Simulation summary

Formula & Symmetry & System & Theory & Remark & Result & experiment \\
\hline
Ag$_3$Pt & I4/mmm, No. 139 & (100) slab, 8.1 Å thin film & DFT (r2SCAN) & - & ⟨d$_{NN}$⟩ 2.783 Å; slab thickness between the outermost nuclei 6.163 Å; smallest interatomic separation 2.752 Å & - \\
SnGe$_3$ & Imm2, No. 44 & (010) slab, H-capped slab of thickness 13.7 Å & DFT (LDA) & - & mean density of states in a window of roughly ±0.2 eV centred on E$_F$ 0.023 states/eV per atom; surface formation energy with respect to the bulk and H$_2$ molecules 0.172 J/m^2 & - \\
corundum-type vanadium trioxide & - & Pt at the vanadium position ($\mathrm{Pt_{V}}$), site fraction 1/16 & DFT (r2SCAN) & - & mean density of states in a window of roughly ±0.4 eV centred on E$_F$ 0.446 states/eV per atom; degree of spin polarisation around E$_F$ 96.53 %; total magnetic moment per cell 27 μB; maximum site-projected spin moment 1.676 μB & - \\
Rh$_3$YB$_2$ & P6/mmm, No. 191 & Al at the B position (AlB), site fraction 1/12 & DFT-PBEsol & - & mean density of states in a window of roughly ±0.4 eV centred on E$_F$ 0.376 states/eV per atom & - \\
Sc$_2$TeS & P6$_3$/mmc, No. 194 & (11$\bar{2}$0) slab, 5.7 Å thin film & DFT (r2SCAN) & - & mean density of states in a window of roughly ±0.4 eV centred on E$_F$ 0.504 states/eV per atom & - \\
Ga$_2$Zn$_4$Y & Cmmm, No. 65 & (110) slab, 11.6 Å thin film & DFT (r2SCAN) & - & ⟨d$_{NN}$⟩ 2.578 Å; slab thickness between the outermost nuclei 10.99 Å; smallest interatomic separation 2.442 Å & - \\
RhRu$_3$ & Imm2, No. 44 & (100) slab, 5.4 Å thin film & r²SCAN+SOC & doubtful: it includes the strain energy of another functional's geometry & surface energy σ 3.34 J/m^2 & - \\
NiTa & P4/nmm, No. 129 & Mo at the Ta position (MoTa), site fraction 1/16 & MACE-MPA-0 (machine-learned potential) & - & ΔE$_{sub}$ 0.64 eV & - \\
fcc elemental iron & Fm$\bar{3}$m, No. 225 & - & DFT (r2SCAN) & - & a 3.653 Å & a = 3.647 Å (γ, cF4, high-temperature phase) \\
InNaGe$_2$O$_6$ & C2/c, No. 15 & neutral missing O atom (VO) (2-fold site), 40-site supercell & hybrid DFT (HSE06) & - & mean outward displacement of first-shell atoms from the defect site -0.276 Å; maximum host-atom displacement 0.347 Å & - \\
6R-tantalum(IV) selenide & - & P at the Se position (PSe) (site 1 of 4), site fraction 1/16 & rVV10 & doubtful: the cells may differ in a second way, such as a distortion that only some of them made, so their differences needn't come from the stated change & mean density of states in a window of roughly ±0.4 eV centred on E$_F$ 0.550 states/eV per atom & - \\
Hg$_2$CdS$_3$ & Imm2, No. 44 & (100) slab, 8.3 Å thin film & WC & - & electron affinity 4.50 eV & - \\
chalcopyrite AgInS2 & I-42d & - & DSH & - & calculated max. energy gap near E$_F$ 1.946 eV; calculated HOMO-LUMO energy gap ΔE$_{HL}$ 1.946 eV & band gap = 1.9 eV (chalcopyrite, direct, at unspecified low temperature, electroreflectance) \\
Ti$_5$Se$_4$ & I4/m, No. 87 & (110) slab, 6.8 Å thin film & DFT (r2SCAN) & - & mean density of states in a window of roughly ±0.2 eV centred on E$_F$ 0.522 states/eV per atom & - \\
In$_2$CuMn & P4/mmm, No. 123 & - & AM05 & - & magnetization M 0.73 Bohr magnetons per atom & - \\
Ag$_2$Pd$_3$Sr & P6/mmm, No. 191 & - & BEEF-vdW & - & mean density of states in a window of roughly ±0.4 eV centred on E$_F$ 0.394 states/eV per atom & - \\
MgRbSbBr$_6$ & P312, No. 149 & - & DFT-PBEsol & - & wavenumber of the lowest-lying optical phonon at the Brillouin zone centre (negative if imaginary) 24.88 cm⁻¹ & - \\
AuAgBa$_2$Sb$_2$ & P$\bar{6}$m2, No. 187 & Sn at the Sb position (SnSb) (next to 3 Ag), site fraction 1/8 & r²SCAN+SOC & - & mean density of states in a window of roughly ±0.4 eV centred on E$_F$ 0.229 states/eV per atom & - \\
VHf$_2$S$_4$Te$_2$ & C2/m, No. 12 & two-dimensional structure, 1 monolayer & HISS & - & calculated band gap 0.00 eV & - \\
Pd$_3$B$_2$ & R$\bar{3}$c, No. 167 & - & DFT (r2SCAN) & - & atomic volume 11.9 A^3/atom & - \\
ZrI2 & - & neutral I vacancy (site 2 of 2) in a sheet, 36-atom cell, I-rich & DFT (LDA) & doubtful: it includes the strain energy of another functional's geometry & defect formation energy 3.96 eV & - \\
ZrCrB & P4/nmm & neutral Cr vacancy, 24-atom cell & optB88-vdW & - & mean density of states in a window of roughly ±0.4 eV centred on E$_F$ 0.820 states/eV per atom & - \\
In$_4$CdSb$_4$S & R3m, No. 160 & (11$\bar{2}$0) slab, 6.8 Å thin film & r²SCAN+D3(BJ)-ATM & - & IP 4.93 eV & - \\
Ni$_6$CoGe$_4$ & P3m1, No. 156 & neutral Ge interstitial ($\mathrm{Ge_{i}}$), 33-atom supercell, referenced to the pure elements & r²SCAN+rVV10 & doubtful: it includes the strain energy of another functional's geometry & defect formation energy 0.28 eV & - \\
RhPtLaGe$_2$ & P4/nmm, No. 129 & (100) slab, 4.3 Å thin film & DFT-PBEsol & - & WF 3.85 eV & - \\
TbMg & Pm$\bar{3}$m, No. 221 & - & hybrid DFT (HSE06) & - & mean density of states in a window of roughly ±0.2 eV centred on E$_F$ 1.785 states/eV per atom; degree of spin polarisation around E$_F$ -67.54 %; maximum site-projected spin moment 6.509 μB & ordered moment = 7.34 μB (for Tb, 4.2 K, neutron diffraction) \\
AlScY$_2$N$_4$ & C2/m, No. 12 & - & HSEsol & - & calculated band gap 1.21 eV & - \\
BiSc$_2$NaO$_6$ & R3, No. 146 & neutral missing O atom (VO) (4-fold site), 40-atom supercell, referenced to the pure elements & DFT-PBEsol & - & defect formation energy 2.14 eV & - \\
Ru$_7$SSi$_8$ & P1, No. 1 & middle pair & DFT-PBEsol & - & calculated HOMO-LUMO energy gap ΔE$_{HL}$ 0.000 eV & - \\
Pt$_5$Rh & Cmmm, No. 65 & (100) slab, 9.7 Å thin film & DFT-PBEsol & - & WF 5.72 eV & - \\
MgHgZn2S4 & Cm & - & SevenNet-l3i5 (machine-learned potential) & - & compression modulus 58 GPa & - \\
FeIn$_2$Se$_4$ (iron diindium tetraselenide) & I$\bar{4}$2m, No. 121 & - & PET-OMat-S (machine-learned potential) & - & atomic volume 28.5 A^3/atom & - \\